LaPdPb (P-62m, No. 189) by DFT (r2SCAN) → computed band gap 0.00 eV
Bi3ScO6 (R-3, No. 148) by DFT (r2SCAN) → electronic permittivity by r2SCAN 5.27
Y7Al24CrO48 (C2) by HSEsol → energy of formation -3.31 eV per atom
HfNb3N6 (P21/m, No. 11) by DFT (r2SCAN) → energy of formation -1.25 eV per atom
SrLaGa3O7 (Cmm2, No. 35) by an estimate of Ce³⁺'s light (r2SCAN+U ΔSCF and a learned potential's force constants) → estimated Stokes shift of Ce³⁺ 0.31 eV, estimated width of each of Ce³⁺'s two emission bands at 300 K 227 meV
CaTaO2N (Pmc21, No. 26) by TASK → computed band gap 2.39 eV [experiment: CaTaO2N (perovskite, Pnma): optical gap 2.4 eV (powder, from absorption onset wavelength, diffuse reflectance)]
TmAgTe2(001) surface (P-421m, No. 113) by DFT (r2SCAN) → adsorption energy of whole H2 in r2SCAN -0.16 eV
As2Se2S (Pnma, No. 62) by hybrid DFT (HSE06) → computed least direct gap 1.19 eV, computed band gap with spin-orbit coupling 1.04 eV [experiment: As2Se2S (amorphous): optical gap 1.62 eV (298 K, glass; edge at 15% transmission, 0.178 cm thick (absorption about 8 cm-1), optical transmission)]
Dy3WO6(BO3) (P63, No. 173) by hybrid DFT (HSE06) (remark: 4f levels left out) → computed least direct gap 4.94 eV
Cu3TaS4 (I-42m, No. 121) by hybrid DFT (HSE06) → computed least direct gap 1.75 eV, computed band gap with spin-orbit coupling 1.52 eV [experiment: Cu3TaS4 (P-43m): band gap 2.83 eV (powder, optical spectroscopy)]
Mg2FeAlTi2(PO4)6 (R3, No. 146) by r2SCAN+U → density 3.12 g/cm³, energy above competing phases 2 meV/atom
columbite MgNb2O6(010) surface by DFT (r2SCAN) (remark: about 0.7 eV less on a face of like energy) → semilocal electron affinity 3.54 eV, semilocal ionisation energy 7.75 eV
CsLuCdTe3 (Cmcm, No. 63) by r2SCAN+rVV10 → density 6.16 g/cm³, energy above competing phases -13 meV/atom, cohesive energy 3.61 eV/atom [experiment: density 6.106 g/cm³ (orthorhombic, calculated from X-ray cell)]
MoO(PO4) (Cc, No. 9) by r2SCAN+U → shear modulus 45 GPa, Young's modulus 111 GPa
MgHf3N4 (Pm-3m, No. 221) by DFT (r2SCAN) → density 11.36 g/cm³, energy above competing phases -15 meV/atom, cohesive energy 6.87 eV/atom, states at Fermi level 0.14 per eV per atom
CoAl3 (P63/mmc, No. 194) by DFT (r2SCAN) → energy of the cheapest swap of two unlike atoms 1.73 eV
BaRhBi(101) surface (Pnma, No. 62), slab: large by the study of adsorption in BEEF-vdW (on RPBE's structures) → spread of the adsorption energy of C over BEEF-vdW's ensemble 0.28 eV, spread of the adsorption energy of CH3 over BEEF-vdW's ensemble 0.15 eV, spread of the adsorption energy of C less that of CH3 over BEEF-vdW's ensemble 0.30 eV
AgZn2InS4 (I-4) by hybrid DFT (HSE06) → energy of formation -0.75 eV per atom
CaZnSiO4·H2O (Cc) by DFT (r2SCAN) → density 3.35 g/cm³, energy above competing phases -11 meV/atom, cohesive energy 5.00 eV/atom [experiment: density 3.33 g/cm³ (clinohedrite)]
Mn6Co5Ge (Cmmm) by DFT (r2SCAN) → density 7.96 g/cm³, energy above competing phases 43 meV/atom, cohesive energy 4.10 eV/atom, states at Fermi level 0.56 per eV per atom
Ca2OTe (P4/nmm) by hybrid DFT (HSE06) → computed band gap 2.73 eV
ScMnSi2 (Pbam, No. 55), compare: mixture by LDA against the same mixture relaxed again → energy in LDA above the mixture of its competing phases -13 meV per atom
cupromolybdite (Cu3Mo2O9) by harmonic phonons (r2SCAN, with PBEsol+U's Born charges) → lowest optical phonon at Γ (negative if imaginary) by r2SCAN 20 cm⁻¹, highest phonon at Γ without the LO shift by r2SCAN 996 cm⁻¹, lowest phonon among the waves that double the cell (negative if imaginary) by r2SCAN 23 cm⁻¹, most imaginary phonon (negative, or 0 if there is none) by r2SCAN 0 cm⁻¹, top of the phonon spectrum by r2SCAN 998 cm⁻¹, mean phonon frequency by r2SCAN 362 cm⁻¹
Mg2GaPN4 (Pmn21, No. 31) by hybrid DFT (HSE06) → computed least direct gap 4.09 eV
Mg3HgS4 (P-43m, No. 215) by r2SCAN+rVV10 → depth of the self-trapped hole's level 1.07 eV, hole self-trapping energy 0.17 eV
NbAlB4 (P6/mmm), (0001) surface by RPA, on RPBE's structures → adsorption energy of CO in the RPA -0.42 eV
Ba8Pt8WTe7O48 (P312) by r2SCANh → net moment 0.00 μB per atom
Cd4Te6O13Cl6 (P-1) by r2SCAN+rVV10 → volume 17.4 Å³ per atom [experiment: volume 17.57 Å³/atom (293 K, diffraction)]
ZnTe (P6422), interstitial Co by r2SCAN+rVV10, against HSE06's band edges → defect's donor level, below the conduction-band bottom 0.26 eV, defect's deepest level, from the nearer band edge 0.26 eV
Na3YSi2O7 (P63, No. 173) by DFT (r2SCAN) → energy of formation -2.90 eV per atom
Zn3V2O8(110) surface (Cmce, No. 64) by DFT (r2SCAN) → surface energy 0.78 J/m²
YCu4Rh3(SO4)8 (C2/m, No. 12) by hybrid DFT (HSE06) → computed band gap 1.80 eV